When demicheleite-(Br) (BiSBr) (space group Pnma) (-1.5% biaxial strain in the (100) plane) is calculated with PBE+D3(BJ), the lattice constant a is 8.257 Å, the lattice constant b is 3.994 Å, the lattice constant c is 9.582 Å, the density is 6.747 g/cm³, the mean distance to the nearest neighbour is 2.768 Å and the shortest distance from Bi to its first shell of neighbours is 2.635 Å. Experimentally, BiSBr (Pnma) has a = 8.02, b = 4.01, c = 9.7 Å (diffraction, on the paper's own axes). Experimentally, unstrained BiSBr (Pnma) has a density of 6.83 g/cm³ (298 K, X-ray).